compound & space group & case & functional & remark & result & experiment \\
\hline
Al4 As1 N1 P2 & Pm & - & DFT-PBEsol & - & bulk modulus B0 95 GPa & - \\
MgCl2 & - & sheet, +1% biaxial strain in its plane & evGW0@r2SCAN & doubtful & calculated VBM–CBM gap 10.28 eV & - \\
platinum mercury fluoride (PtHgF6) & R-3 & +0.8% strain applied along the [0001] axis & DD-RSH-CAM & - & calculated VBM–CBM gap 6.11 eV & - \\
manganese iron sulfide (MnFe3S4) & P-42m & - & hybrid DFT (HSE06) & - & atomic volume 22.2 Å^3/atom & - \\
vanadium gallium boride (V2GaB) & P63/mmc & - & hybrid DFT (HSE06) & - & lowest optical-branch frequency at the BZ center (negative for an imaginary mode) 97.80 1/cm & - \\
intermetallic Fe2PtGa3 & P4/mmm & - & DFT (LDA) & - & electronic density of states near the Fermi level (within about 0.2 eV) 0.823 states/eV per atom; highest spin moment of any atom 0.000 Bohr magnetons & - \\
Ag1 I6 Mn1 Sn1 Tl1 & R3 & - & LAK & doubtful: it includes the strain energy of another functional's geometry & enthalpy of formation -0.76 eV/atom & - \\
Be1 Ge1 Na2 P2 & P3m1 & - & DFT-PBEsol & - & lowest optical-branch frequency at the BZ center (negative for an imaginary mode) 54.33 1/cm; absorption edge at α = 10 μm⁻¹ 1.888 eV; optical reflectivity at a wavelength of 589 nm 39.57 %; optical constant n at 589 nm 4.257; Im(ñ) at 589 nm 0.737; optical constant n at 193 nm 1.265 & - \\
intermetallic Ti4NiAg & P4/mmm & (110) plane strained biaxially by +2% & PET-OMat-S (machine-learned potential) & - & strain energy Es 6.362 meV per atom; mean in-plane normal stress in the tension-positive convention 2.793 GPa & - \\
BaIrPb & P4/nmm & - & SOGGA & - & enthalpy of formation -0.16 eV/atom & - \\
ZrWCr4 & Pmma & on the lattice of MoWCr4 & DFT-PBEsol & - & mean nearest-neighbor separation 2.485 angstrom; mean distance between the zirconium site and the 16 closest atoms 2.837 angstrom & - \\
Br1 Ir1 Se1 & Pmmn & at 1 GPa & rVV10 & - & atomic volume 23.4 Å^3/atom & - \\
intermetallic MnPd2Li & Fm-3m & - & DFT (r2SCAN) & - & electronic density of states near the Fermi level (within about 0.2 eV) 0.221 states/eV per atom; Fermi-surface average of vF 9.181 10⁵ m/s; electron spin polarization in an energy window around EF -4.65 %; highest spin moment of any atom 4.050 Bohr magnetons & - \\
ZrPdGe2 & P4/nmm & on the lattice of ZrCoGe2 & DFT-PBEsol & - & electronic density of states near the Fermi level (within about 0.2 eV) 0.466 states/eV per atom & - \\
Ca2 Cl3 Cs2 F1 H2 & Cmcm & - & r2SCAN+SOC & - & atomic volume 25.6 Å^3/atom & - \\
cesium gold germanide (Cs3AuGe4) & Pmmn & (001) plane strained biaxially by +1.2% & DFT-PBEsol & - & atomic volume 35.9 Å^3/atom & unstrained Cs3AuGe4 (Pmmn): volume 35.69 Å³/atom (diffraction) \\
intermetallic MnFe3Ni12 & P4/mmm & - & DFT-PBEsol & - & electronic density of states near the Fermi level (within about 0.4 eV) 0.841 states/eV per atom; electron spin polarization in an energy window around EF -38.36 %; highest spin moment of any atom 3.216 Bohr magnetons & - \\
TiV2TaC4 & P2/m & - & BEEF-vdW & - & electronic density of states near the Fermi level (within about 0.2 eV) 0.467 states/eV per atom & - \\
MgCd2Cl6 & C2/m & - & rVV10 & - & average electron effective mass 0.38 m0 & - \\
zirconium orthogermanate (ZrGeO4) & Cmmm & - & LDA (VWN) & - & average electron effective mass 0.36 m0 & - \\
Al1 As1 Ga1 Sb1 & P2/m & - & DFT (r2SCAN) & - & D_calc 4.578 g cm⁻³; mean nearest-neighbor separation 2.533 angstrom; unit-cell edge length a 7.285 angstrom; b 4.204 angstrom; unit cell dimension c 7.353 angstrom; ∠(a, c) of the conventional cell 109.1 degrees & - \\
Zr4CuZnGa2 & R-3m & - & PET-OMat-S (machine-learned potential) & without LO-TO splitting & ω_max(Γ) 204 1/cm & - \\
potassium barium cadmium selenide (K2BaCd2Se4) & C2/m & - & MGGAC & - & calculated VBM–CBM gap 2.36 eV & - \\
Al1 P1 S1 Se3 & P1 & - & MACE-MPA-0+D3(BJ) (machine-learned potential) & - & bulk modulus B0 27 GPa & - \\
thallium lithium bismuth chloride (TlLi2BiCl6) & R-3 & - & SCAN0 & - & calculated VBM–CBM gap 5.15 eV & - \\
cobalt zinc silicide (Co4ZnSi3) & R3 & -2.4% equibiaxial strain in (0001), other strain components zero & DFT-PBEsol & - & total magnetic moment per atom 0.13 μB/atom & - \\
W & Fd-3m & +1.5% biaxial strain in the (001) plane & vdW-DF3-opt2 & - & atomic volume 16.6 Å^3/atom & unstrained W (Im-3m): volume 15.85 Å³/atom (298 K, diffraction) \\
iridium tantalum oxide (IrTaO4) & P2/c & - & DFT (r2SCAN) & - & calculated VBM–CBM gap 0.84 eV & - \\
Bi1 S1 Te1 Tl1 & R3m & with the lattice vectors of KBiSTe & SevenNet-0 (machine-learned potential) & - & G_VRH 10.11 GPa; isotropic Young's modulus in the Voigt–Reuss–Hill (VRH) scheme 26.57 GPa; C11 44.61 GPa; C12 18.61 GPa; C13 17.46 GPa; C33 26.34 GPa & - \\
As1 C4 Hf1 Zr4 & I4/mmm & - & DFT (LDA) & - & calculated VBM–CBM gap 0.00 eV & - \\
Ca1 Cl6 In1 Pb1 Tl1 & R3 & with the lattice vectors of CaTlInPbBr6 & SCAN & - & average electron effective mass 0.78 m0 & - \\
magnesium manganese selenide (Mg2MnSe3) & Imm2 & up-up-down spin configuration & DFT (LDA) & - & highest spin moment of any atom 4.056 Bohr magnetons; energy relative to the ferromagnetically initialized state -59.15 meV per Mn atom & - \\